1. CeCoGe3 (I4mm), ε_[100] = -0.5%, uniaxial: PET-OMat-S (machine-learned potential) volume 18.2 Å3/atom; vs observed: unstrained CeCoGe3 (I4mm): volume 18.34 Å³/atom (diffraction)
2. SiGe (Pmm2): r2SCAN volume 21.3 Å3/atom